Computed values

Formula & Space group & Case & Method & Result & observed \\
\hline
aluminum arsenide & - & +2.4% shear, axes [001] and [110] & rMGGAC & calculated E$_{g}$ (direct) 3.545 eV & unstrained AlAs (zincblende, F-43m): smallest direct gap = 3.02 eV (300 K, earlier measurement quoted from literature) \\
tetragonal Au$_{3}$Cu & I4/mmm, #139 & - & DFT (r2SCAN) & volume per atom 16.2 Å3/atom & Au3Cu (Pm-3m): volume = 17.07 Å³/atom (diffraction) \\